First-principles data

Task: estimate the revPBE result for CoNi₂Al₃ (space group P2₁/m).
Answer: near-Fermi-level density of states (DOS, window half-width ≈ 0.4 eV) 0.542 states/eV per atom

Task: estimate the revPBE result for In₃Na₅O₄ (space group Pmm2) (-1% uniaxial strain along [010]).
Answer: near-Fermi-level density of states (DOS, window half-width ≈ 0.4 eV) 0.124 states/eV per atom, strain energy 0.222 meV atom⁻¹ and uniaxial stress (tension positive) -0.384 GPa

Q: What does DFT-r2SCAN give for Mn₃IrC (space group P-4m2)?
A: The near-Fermi-level density of states (DOS, window half-width ≈ 0.4 eV) is 0.507 states/eV per atom and the maximum local spin moment is 3.054 μB.

Q: What does PBE+D3(BJ) give for AuInCl₄ (space group R-3m) (remark: doubtful)?
A: The near-Fermi-level density of states (DOS, window half-width ≈ 0.4 eV) is 0.942 states/eV per atom.

Q: What does TPSS give for NbW₂ReS₈ (space group Pmm2) (-2.4% biaxial strain in the (010) plane)?
A: The near-Fermi-level density of states (DOS, window half-width ≈ 0.4 eV) is 0.372 states/eV per atom.

Task: estimate the WC result for L10 PtCo (remark: not the ground state; doubtful: the run may have ended in a false, metastable or unconverged electronic or spin state).
Answer: near-Fermi-level density of states (DOS, window half-width ≈ 0.4 eV) 1.521 states/eV per atom and maximum local spin moment 1.528 μB
In experiments on it, the ordered moment is 1.7 μB (for Co, on a powder).

Q: What does DFT-PBE give for TiMo₅N₆ (space group C2/m)?
A: The near-Fermi-level density of states (DOS, window half-width ≈ 0.4 eV) is 0.417 states/eV per atom.

Task: estimate the DFT-PBEsol result for Ni₇Al₂Ga₂ (space group P-6m2).
Answer: near-Fermi-level density of states (DOS, window half-width ≈ 0.4 eV) 0.651 states/eV per atom

Q: What does DFT-PBEsol give for HfNbIr₂O₈ (space group C2/m) (+2% uniaxial strain along [001])?
A: The near-Fermi-level density of states (DOS, window half-width ≈ 0.4 eV) is 0.310 states/eV per atom, the strain energy is 0.805 meV atom⁻¹ and the uniaxial stress (tension positive) is 1.468 GPa.

Q: What does rev-vdW-DF2 give for TaMoPt₂Se₈ (space group P-6m2) (+1.6% uniaxial strain along [1-100], other dimensions held)?
A: The near-Fermi-level density of states (DOS, window half-width ≈ 0.4 eV) is 0.554 states/eV per atom, the strain energy is 1.855 meV atom⁻¹ and the uniaxial stress (tension positive) is 1.752 GPa.

Q: What does DFT-PBE give for SnPbSi (space group P3m1)?
A: The near-Fermi-level density of states (DOS, window half-width ≈ 0.4 eV) is 0.303 states/eV per atom.

Q: What does DFT-PBE give for TiNb3Rh6Al2 (space group P-3m1)?
A: The near-Fermi-level density of states (DOS, window half-width ≈ 0.4 eV) is 0.812 states/eV per atom.

Task: estimate the DFT (LDA) result for WMo₃Si₈ (space group C2/m).
Answer: near-Fermi-level density of states (DOS, window half-width ≈ 0.4 eV) 0.123 states/eV per atom

Task: estimate the DFT-r2SCAN result for Zr3Ta3Al2C4 (space group P3m1) (on the lattice of Ti3Ta3Al2C4).
Answer: near-Fermi-level density of states (DOS, window half-width ≈ 0.4 eV) 0.308 states/eV per atom

Task: estimate the DFT-PBE result for Pt4GeSi3 (space group Pmc21) (remark: doubtful: the average over energy may be far from the value at the Fermi level itself, and can even change the other way).
Answer: near-Fermi-level density of states (DOS, window half-width ≈ 0.4 eV) 0.264 states/eV per atom

Task: estimate the DFT-r2SCAN result for NbWRu₂O₈ (space group P2/m) (+1.6% biaxial strain in the (100) plane).
Answer: near-Fermi-level density of states (DOS, window half-width ≈ 0.4 eV) 0.549 states/eV per atom

Q: What does PBE+D3(BJ) give for Bi₂Te (space group P-3m1) (remark: doubtful)?
A: The near-Fermi-level density of states (DOS, window half-width ≈ 0.4 eV) is 0.514 states/eV per atom.

Task: estimate the DFT-PBE result for La2PtO4 (space group Fmmm) (on the lattice of La2NiO4) (remark: doubtful).
Answer: near-Fermi-level density of states (DOS, window half-width ≈ 0.4 eV) 0.202 states/eV per atom

Q: What does rev-vdW-DF2 give for MnNbS₄ (space group Amm2) (+2.4% biaxial strain in the (100) plane) (remark: doubtful)?
A: The near-Fermi-level density of states (DOS, window half-width ≈ 0.4 eV) is 0.476 states/eV per atom and the strain energy is 9.955 meV atom⁻¹.

Q: What does WC give for Pd7Se2 (space group P21/c) (-3.6% biaxial strain in the (010) plane)?
A: The near-Fermi-level density of states (DOS, window half-width ≈ 0.4 eV) is 0.569 states/eV per atom.

Task: estimate the r2SCAN+rVV10 result for Ti4PtNi3Si4 (space group Pm) (-1.2% biaxial strain in the (001) plane) (remark: doubtful: the average over energy may be far from the value at the Fermi level itself, and can even change the other way).
Answer: near-Fermi-level density of states (DOS, window half-width ≈ 0.4 eV) 0.441 states/eV per atom

Q: What does DFT-PBEsol give for NbSb2O6 (space group Pbca)?
A: The near-Fermi-level density of states (DOS, window half-width ≈ 0.4 eV) is 0.277 states/eV per atom.

Q: What does SCAN give for WMoN₂ (space group P6₃/mmc)?
A: The near-Fermi-level density of states (DOS, window half-width ≈ 0.4 eV) is 0.325 states/eV per atom.

Task: estimate the DFT-PBE result for NiAs₂ (space group Pa-3) (on the lattice of PtAs2).
Answer: near-Fermi-level density of states (DOS, window half-width ≈ 0.4 eV) 0.428 states/eV per atom, G_Hill 39.55 GPa, E_Hill 96.06 GPa, elastic stiffness coefficient c11 142.2 GPa, elastic stiffness coefficient c12 13.02 GPa and elastic stiffness coefficient c44 28.16 GPa

Q: What does TPSS give for filled skutterudite LaFe₄Sb₁₂ (+2.25% biaxial strain in the (111) plane)?
A: The near-Fermi-level density of states (DOS, window half-width ≈ 0.4 eV) is 0.338 states/eV per atom, the spin polarization around the Fermi energy is -49.14 % and the maximum local spin moment is 0.406 μB.

Q: What does DFT-PBEsol give for Ba3TaTi2O9 (space group P4/mmm) (at 6 GPa)?
A: The near-Fermi-level density of states (DOS, window half-width ≈ 0.4 eV) is 0.177 states/eV per atom.

Q: What does DFT-PBEsol give for TiVO4 (space group Pmn21) (+1% biaxial strain in the (001) plane)?
A: The near-Fermi-level density of states (DOS, window half-width ≈ 0.4 eV) is 0.357 states/eV per atom, the spin polarization around the Fermi energy is 88.72 %, the maximum local spin moment is 0.769 μB, the strain energy is 1.926 meV atom⁻¹ and the average in-plane normal stress (+ tensile, − compressive) is 3.184 GPa.

Q: What does DFT-PBEsol give for Fe₂AsSb (space group Amm2) (+2% biaxial strain in the (001) plane)?
A: The near-Fermi-level density of states (DOS, window half-width ≈ 0.4 eV) is 1.006 states/eV per atom, the spin polarization around the Fermi energy is -39.97 %, the maximum local spin moment is 1.372 μB, the strain energy is 8.295 meV atom⁻¹ and the average in-plane normal stress (+ tensile, − compressive) is 4.218 GPa.

Q: What does SCAN give for HfZr₂NbO₈ (space group Pmm2) (remark: doubtful)?
A: The near-Fermi-level density of states (DOS, window half-width ≈ 0.4 eV) is 0.254 states/eV per atom.

Q: What does revPBE give for Ti₄NiP (space group P4/mcc) (-0.75% biaxial strain in the (100) plane)?
A: The near-Fermi-level density of states (DOS, window half-width ≈ 0.4 eV) is 1.012 states/eV per atom.

Task: estimate the vdW-DF2 result for Pb₃SnNb₂O₉ (space group P4/mmm).
Answer: near-Fermi-level density of states (DOS, window half-width ≈ 0.4 eV) 0.291 states/eV per atom

Q: What does r2SCAN+rVV10 give for Mg₁₄AgSb (space group P-6m2)?
A: The near-Fermi-level density of states (DOS, window half-width ≈ 0.4 eV) is 0.347 states/eV per atom.